Calculated properties

Calculations on the (11-20) surface of CuSCN (space group P63mc) with r2SCAN yield an ionization potential of 5.08 eV. Measurements on CuSCN (beta-CuSCN, P63mc) find an ionisation energy of 5.72 eV (film, synchrotron photoelectron spectroscopy).
With r2SCAN, we obtain for the (111) surface of Fe4CoAlSi4 (space group P4mm) a surface energy of 2.04 J/m².
Calculations on rutile tantalum dioxide (space group P4$_2$/mnm, No. 136) with G0W0 from r2SCAN yield a narrowing of the bands at the Fermi level by G0W0 from r2SCAN of 0.00 %, an occupied bandwidth by G0W0 from r2SCAN of 1.98 eV and a quasiparticle weight Z at the Fermi level by G0W0 from r2SCAN of 0.65.
With r2SCAN+U, we obtain for Cr2MoO6 (space group P42/mnm) a lowest optical vibration of 105 cm⁻¹.
With HSE06, we obtain for calcite-type aluminum orthoborate (space group R-3c, No. 167) a computed least direct gap of 8.09 eV, a density of 3.61 g/cm³ and an energy above competing phases of 26 meV/atom.
Calculations on a (101)-oriented L-antimony(III) oxyfluoride surface (space group Pnma, No. 62) with r2SCAN yield a surface energy of 0.15 J/m².
With r2SCAN+rVV10, we obtain for Na$_4$AgAu (space group P4/mcc, No. 124) a width of the hyperbolic range of photon energy of 0.00 eV, a chroma C* of 4, a lightness L* of 90, a redness a* of 1, a yellowness b* of 4 and a least plasma energy over polarisations of 4.38 eV.
Calculations on Pb$_4$Sn$_2$TaAsO$_{13}$ (space group C2, No. 5) with r2SCANh yield a volume of 13.6 Å³ per atom.
Calculations on La$_2$GeI$_2$ (space group R-3m, No. 166) (temperature: 300) with Boltzmann equation in r2SCAN+D4 yield a mean lattice thermal conductivity at 300 K by the Boltzmann equation in r2SCAN of 3.32 W/(m K), a lattice thermal conductivity in its worst direction at 300 K by the Boltzmann equation in r2SCAN of 0.63 W/(m K), a ratio of the best direction's lattice thermal conductivity to the worst's at 300 K by the Boltzmann equation in r2SCAN of 7.42, a mean width of the phonons, as a share of their frequency, at 300 K by the Boltzmann equation in r2SCAN of 1.20 % and a share of the lattice thermal conductivity that is tunnelling between modes at 300 K by the Boltzmann equation in r2SCAN of 2.00 %.
Calculations on NiPtO$_3$ (space group R-3, No. 148) with HSE06 yield a computed band gap of 3.58 eV.
Calculations on a (110)-oriented MnNbTe surface (space group F-43m, No. 216) (nonmagnetic calculation) with r2SCAN+rVV10 yield a surface energy of 2.05 J/m².
Calculations on LiSr$_6$Ga$_6$TaO$_{18}$ (space group R-3, No. 148) with r2SCAN yield a density of 5.18 g/cm³, an energy above competing phases of 59 meV/atom and a cohesive energy of 5.40 eV/atom.